Q: What does r2SCAN+rVV10 give for Ba2AuN (R-3m) (remark: without LO-TO splitting)?
A: The top zone-centre optical mode is 344 cm-1.

Q: What does r2SCAN+U give for tetragonal ZrVO<sub>4</sub> (I4<sub>1</sub>md, no. 109) (remark: has imaginary modes; without LO-TO splitting)?
A: The top zone-centre optical mode is 791 cm-1.

Task: estimate the r2SCAN result for triclinic FeSi<sub>4</sub>As<sub>4</sub> (P1, no. 1) (remark: without LO-TO splitting).
Answer: top zone-centre optical mode 427 cm-1

Task: estimate the r2SCAN+rVV10 result for BiGaAl2S6 (C2/c) (remark: without LO-TO splitting).
Answer: top zone-centre optical mode 538 cm-1

Task: estimate the r2SCAN result for tetragonal Rb<sub>3</sub>SiF<sub>7</sub> (P4/mbm, no. 127) (remark: has imaginary modes; without LO-TO splitting).
Answer: top zone-centre optical mode 763 cm-1

Experimentally, LaFeAsO (P4/nmm) has a highest zone-centre phonon of 438 cm⁻¹ (powder, far-infrared reflectivity).
Q: What does r2SCAN give for tetragonal La-1111 (remark: without LO-TO splitting)?
A: The top zone-centre optical mode is 449 cm-1.

Task: estimate the r2SCAN+rVV10 result for triclinic BiHgN (P-1, no. 2) (remark: has imaginary modes; without LO-TO splitting).
Answer: top zone-centre optical mode 2378 cm-1

Q: What does r2SCAN give for monoclinic SrYCuS<sub>3</sub> (P2<sub>1</sub>/m, no. 11) (remark: without LO-TO splitting)?
A: The top zone-centre optical mode is 309 cm-1.

Task: estimate the r2SCAN result for monoclinic Y<sub>2</sub>MgPdO<sub>6</sub> (P2<sub>1</sub>/c, no. 14) (remark: without LO-TO splitting).
Answer: top zone-centre optical mode 638 cm-1

Task: estimate the r2SCAN result for monoclinic Bi<sub>10</sub>O<sub>12</sub>(SeO<sub>4</sub>)<sub>3</sub> (C2, no. 5) (remark: without LO-TO splitting).
Answer: top zone-centre optical mode 865 cm-1

Task: estimate the r2SCAN+rVV10 result for triclinic Li<sub>2</sub>C<sub>2</sub>N<sub>8</sub>·2H<sub>2</sub>O (P-1, no. 2) (remark: without LO-TO splitting).
Answer: top zone-centre optical mode 3219 cm-1

Q: What does r2SCAN give for MgRuSn4 (I4/mcm) (remark: without LO-TO splitting)?
A: The top zone-centre optical mode is 281 cm-1.

Q: What does r2SCAN give for monoclinic KSc<sub>5</sub>S<sub>8</sub> (C2/m, no. 12) (remark: has imaginary modes; without LO-TO splitting)?
A: The top zone-centre optical mode is 387 cm-1.

As measured, MoO3 (α, orthorhombic, Pnma) has a highest zone-centre phonon of 995 cm⁻¹ (powder, Raman-active modes only, Raman scattering).
Task: estimate the r2SCAN+rVV10 result for MoO3-II (P21/m) (remark: without LO-TO splitting).
Answer: top zone-centre optical mode 1047 cm-1

Q: What does r2SCAN give for alpha-Zr<sub>5</sub>Si<sub>4</sub> (remark: without LO-TO splitting)?
A: The top zone-centre optical mode is 401 cm-1.

Q: What does r2SCAN give for monoclinic SrGaNbO<sub>5</sub> (C2/c, no. 15) (remark: has imaginary modes; without LO-TO splitting)?
A: The top zone-centre optical mode is 884 cm-1.

Q: What does r2SCAN give for cubic BiMg<sub>2</sub>O<sub>4</sub> (Fd-3m, no. 227) (remark: without LO-TO splitting)?
A: The top zone-centre optical mode is 625 cm-1.

Q: What does r2SCAN give for NdCrOSe2 (C2/m) (remark: without LO-TO splitting)?
A: The top zone-centre optical mode is 515 cm-1.

Q: What does r2SCAN+U give for trigonal SrCoIrO<sub>6</sub> (P312, no. 149) (remark: without LO-TO splitting)?
A: The top zone-centre optical mode is 738 cm-1.

Task: estimate the r2SCAN result for orthorhombic potassium beryllium phosphate (Pna2<sub>1</sub>, no. 33) (remark: without LO-TO splitting).
Answer: top zone-centre optical mode 1213 cm-1

Task: estimate the r2SCAN+rVV10 result for Pd2AuF6 (C2/m) (remark: without LO-TO splitting).
Answer: top zone-centre optical mode 539 cm-1

Q: What does r2SCAN+rVV10 give for monoclinic ZnMnGa<sub>4</sub>Se<sub>8</sub> (C2, no. 5) (remark: without LO-TO splitting)?
A: The top zone-centre optical mode is 265 cm-1.

Q: What does r2SCAN give for hexagonal Sc<sub>3</sub>InN<sub>2</sub> (P6<sub>3</sub>/mmc, no. 194) (remark: without LO-TO splitting)?
A: The top zone-centre optical mode is 552 cm-1.

Q: What does r2SCAN+rVV10 give for monoclinic Zr<sub>2</sub>TeS<sub>3</sub> (C2/m, no. 12) (remark: without LO-TO splitting)?
A: The top zone-centre optical mode is 327 cm-1.